DFT results

According to DFT (PBEsol), monoclinic In2Ga2As3Sb (Cm) has a cell parameter a of 7.317 Å, a cell length b of 4.231 Å, a cell parameter along the c axis of 14.14 Å, a ρ of 5.512 g cm⁻³, a mean nearest-neighbour (NN) spacing of 2.545 Å and an average distance from Sb to its 4 nearest neighbors of 2.756 Å.

At the rev-vdW-DF2 level, Ga substituting for Sn (site 3 of 5) in CuSn5O6 (P4mm) (10% Ga) shows a cell parameter a of 3.818 Å, a cell parameter along the c axis of 13.79 Å, an average of the 4 shortest interatomic distances from the doping site of 2.058 Å and a change in cell volume per atom of -2.016 %.

At the DFT-LDA level, Zn substituting for Au in PdAu (R-3m) (1 in 16) shows a cell parameter a of 2.798 Å, a cell parameter along the c axis of 13.52 Å, an average of the 12 shortest interatomic distances from the doping site of 2.750 Å and a change in cell volume per atom of -0.774 %.

At the DFT (PBEsol) level, LiNbO3 (C2/m) shows a cell parameter a of 5.022 Å, a cell length b of 9.614 Å, a cell parameter along the c axis of 5.037 Å, a ρ of 4.128 g cm⁻³, a mean nearest-neighbour (NN) spacing of 1.969 Å and an interaxial angle β in the conventional cell of 102.0 °. Measurements on LiNbO3 (trigonal, R3c) find a density of 4.64 g/cm³ (X-ray density).

At the DFT (PBEsol) level, ZrO2 (P42/nmc) (remark: doubtful) shows a cell parameter a of 3.576 Å, a cell parameter along the c axis of 5.166 Å and a mean nearest-neighbour (NN) spacing of 2.068 Å. In the lab, ZrO2 (P42/nmc) shows a = 3.599, c = 5.159 Å (powder X-ray diffraction).

At the DFT (PBEsol) level, WN (P63mc) shows a cell parameter a of 2.886 Å and a cell parameter along the c axis of 6.401 Å.

According to DFT (PBE), Fe substituting for Pd in PdNiGe (P4/nmm) (12.5% Fe) has a cell parameter a of 3.623 Å, a cell parameter along the c axis of 6.289 Å, an average of the 13 shortest interatomic distances from the doping site of 2.837 Å and a change in cell volume per atom of -1.026 %.

According to DFT (PBEsol), the Zn_Pt defect in orthorhombic ZrPtSi2 (Pmn21) (1 of 8 replaced) has a cell parameter a of 4.092 Å, a cell length b of 5.726 Å, a cell parameter along the c axis of 5.280 Å, an average of the 7 shortest interatomic distances from the doping site of 2.636 Å and a change in cell volume per atom of 0.026 %.

According to DFT (PBE), tetragonal WGeSi (I4mm) has a cell parameter a of 3.286 Å, a cell parameter along the c axis of 8.081 Å, a ρ of 10.83 g cm⁻³, a mean nearest-neighbour (NN) spacing of 2.647 Å and a minimum nearest-neighbour distance of 2.645 Å.

According to DFT (PBEsol), the As_Si defect in orthorhombic NiSi (Pnma) (x_As = 25%) has a cell parameter a of 5.126 Å, a cell length b of 3.406 Å, a cell parameter along the c axis of 5.630 Å, an average of the 8 shortest interatomic distances from the doping site of 2.477 Å and a change in cell volume per atom of 4.045 %.

At the DFT (PBEsol) level, Cr substituting for Sn in Ba2RuSnO6 (P4/mmm) (1 in 4) shows a cell parameter a of 4.001 Å, a cell parameter along the c axis of 8.099 Å, an average of the 6 shortest interatomic distances from the doping site of 1.953 Å and a change in cell volume per atom of -2.152 %.

According to DFT (PBE), β-TaNO has a cell parameter a of 5.004 Å, a cell length b of 5.062 Å and a cell parameter along the c axis of 5.222 Å. In the lab, it shows a = 4.967, b = 5.035, c = 5.183 Å (baddeleyite (monoclinic), 300 K, powder XRD, on the paper's own axes).

At the DFT (PBE) level, Cu2AlGaO4 (P-3m1) shows a cell parameter a of 2.948 Å, a cell parameter along the c axis of 11.48 Å, a ρ of 5.529 g cm⁻³, a mean nearest-neighbour (NN) spacing of 1.898 Å and a minimum nearest-neighbour distance of 1.871 Å.

According to DFT (PBE), the Cd_Ga defect (next to 4 N) in trigonal Ga4N2PAs (P3m1) (x_Cd = 25%) has a cell parameter a of 3.601 Å, a cell parameter along the c axis of 12.66 Å, an average of the 4 shortest interatomic distances from the doping site of 2.259 Å and a change in cell volume per atom of 6.655 %.

According to DFT (PBEsol), Ta substituting for Zr (site 2 of 2) in Zr2Ti2Mg3Cd (I4mm) (25% Ta) has a cell parameter a of 4.124 Å, a cell parameter along the c axis of 18.62 Å, an average of the 12 shortest interatomic distances from the doping site of 3.031 Å and a change in cell volume per atom of -2.143 %.

According to DFT (PBEsol), monoclinic Pt3PdGeSi3 (Pm) has a cell parameter a of 5.621 Å, a cell length b of 3.587 Å, a cell parameter along the c axis of 6.003 Å and an interaxial angle β in the conventional cell of 90.09 °.

According to DFT (PBEsol), the C_N defect in ε-Fe3N (1 of 6 replaced) has a cell parameter a of 4.577 Å, a cell parameter along the c axis of 4.263 Å, an average of the 6 shortest interatomic distances from the doping site of 1.891 Å and a change in cell volume per atom of 0.004 %.

According to r2SCAN meta-GGA, Mo substituting for Zr in ZrTi3N4 (Pm-3m) (1 in 4) has a cell parameter a of 4.327 Å, an average of the 6 shortest interatomic distances from the doping site of 2.150 Å and a change in cell volume per atom of -1.514 %.

At the DFT (PBEsol) level, the Sn_Ge defect (site 2 of 2) in rhombohedral CaMgGe2Si2 (R3m) (1 of 8 replaced) shows a cell parameter a of 3.871 Å, a cell parameter along the c axis of 29.68 Å, an average of the 3 shortest interatomic distances from the doping site of 2.614 Å and a change in cell volume per atom of 2.088 %.

According to DFT (PBE), the Ge_As defect (site 1 of 2) in orthorhombic Na2LiGaAs2 (Cmce) (1 of 8 replaced) has a cell parameter a of 12.16 Å, a cell length b of 14.31 Å, a cell parameter along the c axis of 5.913 Å, an average of the 4 shortest interatomic distances from the doping site of 2.659 Å and a change in cell volume per atom of 0.545 %.

At the r2SCAN meta-GGA level, the N_C defect (site 1 of 6) in trigonal NbSiC2 (P3m1) (x_N = 5.56%) shows a cell parameter a of 3.206 Å, a cell parameter along the c axis of 16.48 Å, an average of the 4 shortest interatomic distances from the doping site of 2.022 Å and a change in cell volume per atom of -0.435 %.

According to DFT (PBE), In2AlGa5 (Fmmm) has a cell parameter a of 6.180 Å, a cell length b of 8.285 Å and a cell parameter along the c axis of 12.97 Å.

At the DFT (PBE) level, trigonal ordered In0.5Ga0.5As (P3m1) shows a cell parameter a of 4.211 Å, a cell parameter along the c axis of 6.954 Å, a ρ of 5.200 g cm⁻³, a mean nearest-neighbour (NN) spacing of 2.543 Å and a minimum nearest-neighbour distance of 2.496 Å.

According to DFT (PBEsol), the Zn_In defect in zinc blende InN (1 of 16 replaced) has a cell parameter a of 4.952 Å, an average of the 4 shortest interatomic distances from the doping site of 2.046 Å and a change in cell volume per atom of -1.548 %.

At the DFT (PBE) level, monoclinic AgAl3 (C2/m) shows a cell parameter a of 10.20 Å, a cell length b of 5.869 Å, a cell parameter along the c axis of 4.828 Å, a ρ of 4.627 g cm⁻³, a mean nearest-neighbour (NN) spacing of 2.799 Å and an interaxial angle β in the conventional cell of 110.3 °.

At the rVV10 level, the Sb_S defect in monoclinic PdSeS (P21/c) (1 of 8 replaced) shows a cell parameter a of 5.877 Å, a cell length b of 5.957 Å, a cell parameter along the c axis of 7.201 Å, an average of the 3 shortest interatomic distances from the doping site of 2.593 Å and a change in cell volume per atom of -1.675 %.

According to DFT (PBE), the Br_S defect in hexagonal Hf2S (P63/mmc) (1 of 8 replaced) has a cell parameter a of 3.378 Å, a cell parameter along the c axis of 11.94 Å, an average of the 6 shortest interatomic distances from the doping site of 2.748 Å and a change in cell volume per atom of 1.014 %.

At the r2SCAN meta-GGA level, P substituting for O in BaReO3 (Pm-3m) (1 in 24) shows a cell parameter a of 4.071 Å, an average of the 2 shortest interatomic distances from the doping site of 2.105 Å and a change in cell volume per atom of 2.824 %.

According to DFT (PBE), a (001)-oriented film of LaSe (with a thickness of about 9 Å) has a cell parameter a of 4.316 Å, a mean nearest-neighbour (NN) spacing of 2.967 Å and a separation of the outermost nuclei along the surface normal of 6.432 Å.

At the r2SCAN meta-GGA level, the Ge_In defect in cubic LiIn3 (Pm-3m) (1 of 24 replaced) shows a cell parameter a of 4.495 Å, an average of the 12 shortest interatomic distances from the doping site of 3.121 Å and a change in cell volume per atom of -1.076 %.

According to r2SCAN+D3(BJ), the I_Se defect (site 4 of 4) in trigonal Hf2ZrSe4Te2 (P3m1) (1 of 16 replaced) has a cell parameter a of 3.822 Å, a cell parameter along the c axis of 19.38 Å, an average of the 3 shortest interatomic distances from the doping site of 2.970 Å and a change in cell volume per atom of 1.303 %.

According to r2SCAN meta-GGA, the Nb_Ta defect (site 3 of 3) in trigonal Hf2ZrTa3N6 (P3m1) (x_Nb = 16.7%) has a cell parameter a of 3.043 Å, a cell parameter along the c axis of 16.65 Å, an average of the 6 shortest interatomic distances from the doping site of 2.228 Å and a change in cell volume per atom of 0.091 %.